MnFeSn in Pnma / GGA-PBEsol / bulk modulus K: 134 GPa
InBiSb2S3Te3 in #8, ordered Cm structure with 67% unlike-atom pairs / vdW-DF3-opt1 (remark: doubtful: it includes the strain energy of another functional's geometry) / energy relative to the ordered Pm structure: -1.240 meV/atom
NbTe2 in #194, (0001) in-plane biaxial strain of +2% / vdW-DF2 / mean density of states in a window of roughly ±0.4 eV centred on EF: 0.711 states/eV per atom
Fe6AlSi in R-3m / PET-OMat-S (machine-learned potential) / bulk modulus K: 166 GPa
MnFe3 in #10 / WC / net magnetic moment μ: 1.74 μ_B/atom
NiGeO2 in P1, at 4 GPa / HSE / calculated lowest direct bandgap: 0.730 eV
AgInSe2 in #166 / PBEsol+D3(BJ) / calculated bandgap energy: 0.00 eV [experimental value: AgInSe2 (I-42d): band gap 1.2 eV (polycrystal, 295 K, optical transmittance)]
ordered Ba0.5Sr0.5Cl2 in #123 / LDA / C33: 78.91 GPa / C44: 12.33 GPa / Poisson's ratio (Voigt–Reuss–Hill average): 0.350 / longitudinal wave speed cL in a polycrystal: 4.351 km s⁻¹ / S-wave velocity of the polycrystalline material: 2.090 km s⁻¹ / elastic-constant Debye temperature TD: 230.9 K
Rb2TaNbO6 in Imm2 / mBEEF (remark: doubtful: it includes the strain energy of another functional's geometry) / ΔHf: -2.73 eV/atom
Cs2KAg3O6 in #12 / HSE / calculated bandgap energy: 2.21 eV
ZrPtSe2Te2 in P-3m1 / r²SCAN+D3(BJ) / ΔHf: -0.98 eV/atom
Rh3IrAl4 in #123 / SevenNet-0 (machine-learned potential) / C44: 61.11 GPa / Poisson's ratio (Voigt–Reuss–Hill average): 0.395 / longitudinal wave speed cL in a polycrystal: 5.427 km s⁻¹ / S-wave velocity of the polycrystalline material: 2.260 km s⁻¹ / elastic-constant Debye temperature TD: 318.8 K
ScGeNO2 in #74, using the ScTiNO2 cell parameters / PBEsol0 / calculated lowest direct bandgap: 2.668 eV / 50th-percentile optical transition energy: 8.002 eV
Ta4RhSn in I422 / LDA / ΔHf: 0.04 eV/atom
PbSe in Pm-3m / SCAN+rVV10 / mean density of states in a window of roughly ±0.2 eV centred on EF: 0.427 states/eV per atom / average vF: 4.602 10⁵ m/s
PdNi6 in #12 / GGA-PBEsol / mean density of states in a window of roughly ±0.2 eV centred on EF: 1.654 states/eV per atom / spin polarization ratio near the Fermi energy: -79.73 % / max. atomic spin moment ms: 0.727 μ_B
BaAg2CuF8 in #82 / r²SCAN / ΔHf: -2.11 eV/atom
Cu2ZnGeS4 in #40 / GGA-PBEsol / volume per atom: 18.5 Å³/atom
La2TiN2Se2 in #139 / HSE / volume per atom: 18.6 Å³/atom
monoclinic CBr4 in C2/c, at 6 GPa / LDA / calculated bandgap energy: 2.24 eV
CoNiFe6 in #65, sheared by +6.75% between the [010] and [100] axes / HSE / calculated bandgap energy: 0.00 eV
InGa3AsPSb2 in I212121 / GGA-PBEsol / ΔHf: -0.17 eV/atom
Pd2NiSn4 in #166, +4.5% [1-100] uniaxial strain, lateral dimensions fixed / r²SCAN / mean nearest-neighbour distance: 2.668 Å
MgZnSn in #194 / PET-OMat-S (machine-learned potential) / min. optical phonon freq. at Γ (imag. as negative): 39.37 cm-1